First-principles data

When the (010) surface of Ba3NF3 (P21/m) (8.0 Å film) is calculated with hybrid DFT (HSE06), the calculated E_g is 1.57 eV. When a (11-20)-oriented trigonal Hf2VCN2 surface (P3m1) (7.9 Å thick) is calculated with DFT (PBEsol), the calculated E_g is 0.00 eV. When the (110) surface of Sn3Se4 (C2/m) (11.5 Å film) is calculated with hybrid DFT (HSE06), the calculated E_g is 0.19 eV. We ran DFT (r2SCAN) on orthorhombic Cu2In3GaTe8 (F222) and found that its calculated E_g is 0.00 eV. We ran hybrid DFT (HSE06) on tetragonal Ti4NbN4 (I4/m) and found that its calculated E_g is 0.00 eV. When the (11-20) surface of InAlO3 (R3c) (5.1 Å film) is calculated with HISS, the calculated E_g is 4.03 eV. We ran hybrid DFT (HSE06) on a (10-10)-oriented hexagonal Ca6PdBi2 surface (P-62m) (14.5 Å thick) and found that its calculated E_g is 0.00 eV. When hexagonal Hf2V3Fe (P63/mmc) is calculated with HSEsol, the calculated E_g is 0.00 eV. We ran revM06 on orthorhombic CsRb3Ca2H8 (Amm2) and found that its calculated E_g is 5.75 eV. We ran DFT (r2SCAN) on a (11-20)-oriented rhombohedral Na2ZrTeO6 surface (R-3) (11.1 Å thick) and found that its calculated E_g is 2.79 eV. When a (010)-oriented orthorhombic MgCd2SSe2 surface (Cmc21) (3.6 Å thick) is calculated with DFT (PBEsol), the calculated E_g is 2.27 eV. When monoclinic MgTi5N6 (C2/m) is calculated with DFT (PBEsol), the calculated E_g is 0.00 eV. When CdI2-type silicon disulfide (P-3m1) is calculated with rMS-RPBEl, the calculated E_g is 1.78 eV. When a (110)-oriented orthorhombic In3Te surface (Pnma) (8.8 Å thick) is calculated with hybrid DFT (HSE06), the calculated E_g is 0.00 eV. When a (110)-oriented tetragonal MgSc3Fe2 surface (P4/mmm) (6.6 Å thick) is calculated with DFT (PBEsol), the calculated E_g is 0.00 eV. We ran LDA+U on a two-dimensional (2D) nanosheet of orthorhombic copper germanate (Pmma) (2-layer slab) (remark: not the ground state) and found that its calculated E_g is 0.88 eV. Experimentally, bulk CuGeO3 (Pmma) has an optical gap of 3.5 eV (roughly, at an unstated temperature, from the absorption edge). We ran BEEF-vdW on the (11-20) surface of La2Pt3NiIn2 (P3m1) (11.4 Å film) and found that its calculated E_g is 0.00 eV. When a (100)-oriented tetragonal RuCo2Cu surface (I-4m2) (5.3 Å thick) is calculated with hybrid DFT (HSE06), the calculated E_g is 0.00 eV. We ran hybrid DFT (HSE06) on the (11-20) surface of HfTi3Bi2P2 (P3m1) (9.2 Å film) and found that its calculated E_g is 0.00 eV. When Fe2Co4Si3Ge (Pmm2) is calculated with DFT (r2SCAN), the calculated E_g is 0.00 eV. We ran hybrid DFT (HSE06) on a (100)-oriented monoclinic CsRbBi2S4 surface (C2) (7.8 Å thick) and found that its calculated E_g is 2.50 eV. We ran r²SCAN+D4 on Ba2Ag2S2Se (C2/m) and found that its calculated E_g is 1.42 eV. We ran HISS on the (100) surface of Sc2Co2Si (Immm) (7.5 Å film) and found that its calculated E_g is 0.00 eV. We ran hybrid DFT (HSE06) on a (001)-oriented film of Ta5Mo2 (~14 Å thick ({310} of the parent cubic lattice), outermost Ta replaced by Nb) and found that its calculated E_g is 0.00 eV. We ran vdW-DF2 on trigonal SrYAu2Zn2 (P-3m1) and found that its calculated E_g is 0.00 eV. We ran r²SCAN+D4 on tetragonal In2AlPSb2 (I-4m2) and found that its calculated E_g is 0.67 eV. We ran DFT (LDA) on orthorhombic titanium trialuminide (Fmmm) and found that its calculated E_g is 0.00 eV. Measurements on TiAl3 (phase not stated) find a band gap of 0 eV (metallic, no gap). When cubic U4Pd3PtAu16 (P-43m) is calculated with DFT (r2SCAN), the calculated E_g is 0.00 eV. We ran HISS on a (100)-oriented Rh2O3(II)-type gallia surface (7.4 Å thick) and found that its calculated E_g is 5.15 eV. In the lab, bulk Ga2O3 (β, C2/m) shows an optical gap of 4.7 eV (single crystal, (100) face, UV transmission). When a two-dimensional (2D) nanosheet of tetragonal CaFAt (P4/nmm) (3-layer slab) is calculated with r²SCAN+D3(BJ), the calculated E_g is 3.80 eV. When rhombohedral Sn2BiSbSe6 (R3) is calculated with r²SCAN+D3(BJ) (remark: doubtful: the gap is so narrow that the bands may be crossed or inverted), the calculated E_g is 0.10 eV. We ran HISS on a (100)-oriented orthorhombic CaAu2Zn5 surface (Immm) (9.5 Å thick) and found that its calculated E_g is 0.00 eV.